With PBE, we obtain for CsRbZrCl6 (#216) (+1.6% strain applied along the [110] axis) a calculated bandgap of 3.66 eV.
Calculations on Li2BiNbS6 (R-3) with SevenNet-l3i5 (machine-learned potential) yield a V/N of 21.4 Å³ per atom.
Calculations on ordered In0.5Al0.5Sb (#160) with PET-MAD-S 1.6 (machine-learned potential) yield a ΔE relative to the P-4m2 configuration of 4.062 meV/atom.
With LDA, we obtain for TaMo3S5Te3 (Pm) a DOS within ~0.4 eV of EF of 0.314 states/eV per atom.
Calculations on hexagonal close-packed elemental lithium (+1% strain applied along the [11-20] axis) with PET-MAD-S 1.6 (machine-learned potential) (remark: without LO-TO splitting) yield a highest phonon wavenumber at q = 0 (without LO–TO splitting) of 301 cm-1.
With PBEsol, we obtain for CdSnSi2O6 (#15) (-1.2% equibiaxial strain in (001)) a calculated smallest direct gap of 3.128 eV.
With LDA, we obtain for Sc3GaO6 (#146) a calculated smallest direct gap of 4.314 eV.
Calculations on orthorhombic perovskite barium metatitanate (+1.5% strain applied along the [010] axis) with PBEsol yield a lowest zone-center optical phonon frequency (negative if imaginary) of 87.54 cm-1, an average high-frequency dielectric constant of 5.882 and a zero-frequency electronic refractive index (directional average) of 2.425. As measured, unstrained BaTiO3 (P4mm) has an electronic permittivity of 5.76 (approximate, square of visible refractive index 2.4). As measured, unstrained BaTiO3 (orthorhombic, Amm2) has a refractive index of 2.395 (at 589 nm, least principal value).
Calculations on WReS2Te2 (P-6m2) with PBEsol (remark: doubtful: it includes the strain energy of another functional's geometry) yield an E_form of -0.29 eV atom⁻¹.
With PET-OMat-S (machine-learned potential), we obtain for Co4B3 (#15) an E_form of -0.27 eV atom⁻¹.
With PBEsol, we obtain for C3Si3N8 (#6) an avg. NN distance at the C site (4 neighbors) of 1.552 Å.
Calculations on MgZn2O3 (#156) with PBEsol yield a calculated bandgap of 1.19 eV. Experimentally, MgZn2O3 (alloy, P63mc) has a band gap of 3.99 eV (film, optical transmission).
With PBEsol, we obtain for Au2SrSnO4 (#164) (+1.2% equibiaxial strain in (10-10)) (remark: doubtful: the average over energy may be far from the value at the Fermi level itself, and can even change the other way) a DOS within ~0.2 eV of EF of 0.697 states/eV per atom.
With SCAN, we obtain for a sheet of BiTeCl (+0.8% uniaxial strain along a shortest lattice vector) a calculated bandgap of 1.96 eV.
Calculations on TlSe-type TlInS2 (I4/mcm) (+4.5% shear strain between [001] and [100]) with PET-OMAD-S (machine-learned potential) yield a strain energy Es of 1.521 meV/atom and a stress in shear of 0.416 GPa.
Calculations on PtPd2NiSi4 (#6) with SevenNet-0 (machine-learned potential) yield a shear modulus (VRH average) of 31.80 GPa and a Young's modulus (Voigt–Reuss–Hill average) of 88.74 GPa.
Calculations on InGaSeTe (Ima2) (-1% biaxial strain in the (001) plane) with PBEsol yield an a-axis length of 6.388 Å, a unit cell dimension b of 8.055 Å, a c-axis length of 8.176 Å, a ρ_calc of 6.175 g cm⁻³, a mean nearest-neighbour (NN) spacing of 2.680 Å and a d_min(Ga–first shell) of 2.438 Å.
Calculations on Li2MnV3O8 (R3m) (at 2 GPa, started as R3) with PBE yield a magnetization M of 0.57 μB/atom.
Calculations on CoPt2NiSi2 (#166) with PBE yield a calculated bandgap of 0.00 eV.
Calculations on a 2D form of bismuth sulphide (ε_biax = +2% in plane) with PET-OMat-S (machine-learned potential) yield a lowest zone-center optical phonon frequency (negative if imaginary) of 36.75 cm-1.
Calculations on Ta3Si3C4Ge2 (#156) (P = 20 GPa) with PBE yield a calculated bandgap of 0.00 eV.
Calculations on Ti5Nb2N7 (#12) (+1.5% equibiaxial strain in (010)) with PET-OMat-S (machine-learned potential) yield a strain energy Es of 6.924 meV/atom and an average in-plane normal stress (+ tensile, − compressive) of 7.182 GPa.
Calculations on Hf2TiGeSi4 (#6) (-1.2% strain applied along the [010] axis) with PBE yield a calculated bandgap of 0.00 eV.
Calculations on RbRu2Ge2 (#70) (+2% equibiaxial strain in (100)) with PET-MAD-S 1.6 (machine-learned potential) yield a strain energy Es of 7.099 meV/atom and an average in-plane normal stress (+ tensile, − compressive) of 2.621 GPa.